## Sn3TiS4Se4 in Pm, No. 6, ε_[010] = -3%, uniaxial
rev-vdW-DF2 results
V/N: 23.7 Å3/atom

## gallium tin bismuth arsenide Ga2Sn4BiAs in P1, No. 1
r²SCAN results
V/N: 31.4 Å3/atom

## ZrTi2N in Cmmm
PBEsol results
V/N: 14.7 Å3/atom

## intermetallic TiMn4Al in F-43m, No. 216, -3% (111) biaxial strain
CHGNet 0.3.0 (machine-learned potential) results
V/N: 12.1 Å3/atom

## SBr3 in Cm, No. 8
rev-vdW-DF2 results
V/N: 29.1 Å3/atom

## ordered CuIn0.25Ga0.25Al0.5S2 in Amm2, No. 38, ε_[100] = -2%, uniaxial
SevenNet-l3i5 (machine-learned potential) results
V/N: 19.3 Å3/atom

## Ag2VPO6 in C2/m
r²SCAN results
V/N: 12.2 Å3/atom
measured: volume = 12.33 Å³/atom (diffraction)

## intermetallic Pd7Al3 in C2/m, No. 12
PET-OMat-S (machine-learned potential) results
V/N: 14.8 Å3/atom

## Nb2Mn3Pt in P63/mmc
HISS results
remark: doubtful: it relaxed to a cell whose proportions differ from the given one's by over 8%
V/N: 13.7 Å3/atom

## Rb2Pb2PAs in P3m1
PET-MAD-S 1.6 (machine-learned potential) results
V/N: 34.4 Å3/atom

## anti-K2NiF4-type Bi2Ca4O, ε_[100] = +1%, uniaxial
PET-MAD-S 1.6 (machine-learned potential) results
V/N: 26.5 Å3/atom

## Y5Ti3N8 in R-3m
PET-OMat-S (machine-learned potential) results
V/N: 12.5 Å3/atom

## CrIr2Co in Pmmn
PBEsol results
V/N: 12.3 Å3/atom

## BiSbTe3 in R3m, No. 160
r²SCAN results
V/N: 33.3 Å3/atom

## C24H20O4 in P21/c, No. 14, at 4 GPa
r2SCAN+D4 results
V/N: 7.6 Å3/atom
measured: C24H20O4 (P21/c) at ambient pressure: volume = 9.59 Å³/atom (270 K, diffraction)

## lanthanum indium bismuth selenide LaIn2BiSe4 in P2/m, No. 10, -1.2% (010) biaxial strain
PBEsol results
V/N: 28.7 Å3/atom

## Ni2PtCo3FeMn in P2/m, No. 10, +2.4% (001) biaxial strain
PET-OMat-S (machine-learned potential) results
V/N: 12.2 Å3/atom

## Ti3PtAu2 in P4/mmm
HSE06 results
V/N: 16.9 Å3/atom

## InGa2BN4 in R3m
optB88-vdW results
V/N: 11.3 Å3/atom

## ordered W0.5Mo0.5Pt in P4/mmm, No. 123
SevenNet-l3i5 (machine-learned potential) results
V/N: 15.6 Å3/atom

## Mg2HgCdSe4 in P3m1
PBEsol results
V/N: 27.4 Å3/atom

## C4H4N8 in P21/c, No. 14, at 0.5 GPa
HSE06+D3 results
V/N: 10.1 Å3/atom
measured: C4H4N8 (P21/c) at ambient pressure: volume = 10.39 Å³/atom (93 K, diffraction)

## Nb5W2 in R-3m
HSE06 results
V/N: 17.1 Å3/atom

## CoCs5SeO2 in P4/mmm, No. 123
r²SCAN results
V/N: 36.5 Å3/atom